Compound	Space group	Case	Method	Remark	Result	measured
Zr2NiAu3Al2	P3m1	-	r2SCAN	-	density of states within about 0.4 eV of the Fermi level 0.459 states/eV per atom	-
K2PbW2O8	R-3m	-	HSE06	-	calculated band gap 5.13 eV	-
Ti2IrO5	C2/m	(100) surface, 9.6 Å film	r2SCAN	-	net magnetic moment 0.00 μB/atom	-
Ag2TlAlS4	I-4	Si_Al, 1 of 4 replaced	HSE06	doubtful: it includes the strain energy of another functional's geometry	substitution energy 2.12 eV	-
Hg2AsCl2	C2/m	Hg_Cl× (site 2 of 3), 40-atom cell, μi = μi(pure element)	r2SCAN	-	formation energy 2.11 eV	-
Li3TaO4(0 1 0) surface	C2/m	thickness t = 7.6 Å	r2SCAN	-	calculated smallest direct gap 2.319 eV	bulk Li3TaO4 (alloy, Fm-3m): smallest direct gap = 4.95 eV (diffuse reflectance)
Sn2Ge9Si	P3m1	Sb_Sn (site 1 of 2), 1 of 8 replaced	r2SCAN	doubtful	substitution energy 0.43 eV	-
Cs3Rb2CuSb2(11-20) surface	R-3m	thickness t = 12.5 Å	WC	doubtful: it includes the strain energy of another functional's geometry	surface energy 0.24 J/m2	-
Zr5FeZn4	P4/mmm	-	r2SCAN	-	density of states within about 0.2 eV of the Fermi level 0.407 states/eV per atom; spin polarisation near the Fermi level 10.21 %; largest spin moment on one atom 1.805 μB	-
AgBrCl	-	v_Ag× in a sheet, periodic cell with 36 atoms	LDA	-	work function 6.64 eV	-
Cd6S5Se	C222	Se_S× (site 2 of 3), periodic cell with 24 atoms	M06-SX	-	calculated widest gap near the Fermi level 2.004 eV; calculated gap between filled and empty levels 2.004 eV	-
SrLa4Se5(1 1 0) surface	I4/mmm	thickness t = 12.1 Å	r2SCAN	-	work function 2.30 eV	-
IrCu2Al4	Cmmm	v_Cu×, 28-atom cell, μi = μi(pure element)	r2SCAN	-	formation energy 0.90 eV	-
ZrSiC2	Cm	-	r2SCAN	-	volume 12.9 Å³/atom	-
Ti4IrCu	P4/mmm	(110) surface, 8.5 Å film	PBEsol	-	density of states within about 0.2 eV of the Fermi level 1.112 states/eV per atom	-
ordered CdS0.2Se0.8(1 0 0) surface	I-4	thickness t = 19.1 Å	r2SCAN	-	ionization energy 5.82 eV	-
NbMoSi2C4	P3m1	Ta_Mo, 1 of 4 replaced	r2SCAN	-	substitution energy -1.21 eV	-
B19 MoRh	Pmma	(001) surface, 14.3 Å film	r2SCAN	-	surface energy 2.30 J/m2	-
Nb2WSe4S2	Cm	-	HSE06+D3(BJ)	doubtful: it includes the strain energy of another functional's geometry	energy of mixing from Nb2WSe6 and Nb2WS6 in the C2/m structure -8.319 meV/atom	-
Ba3CuIn	C2/m	neutral Ba vacancy (4-fold site), 30-atom cell, from the pure elements	HSE06	doubtful: it includes the strain energy of another functional's geometry	formation energy 1.08 eV	-
Ga2Al2Te5Se	P1	-	HSE06	-	mean electron effective mass 0.24 m_e	-
Ti7CuAl6	P2/m	Mo substituting for Ti (site 2 of 4), 1 in 14	r2SCAN	-	lattice constant a 6.858 Å; lattice constant b 2.801 Å; lattice constant c 11.58 Å; mean distance from the doped site to its 12 nearest neighbours 2.806 Å; change in volume per atom -0.689 %	-
monoclinic double perovskite Sr2InNbO6(0 1 0) surface	-	thickness t = 11.5 Å	HISS	-	electron affinity 2.37 eV	-
Ca3Ga2Ge4(0 1 0) surface	C2/m	thickness t = 8.2 Å	optPBE-vdW	doubtful: the cells may differ in a second way, such as a distortion that only some of them made, so their differences needn't come from the stated change	density of states within about 0.2 eV of the Fermi level 0.303 states/eV per atom	-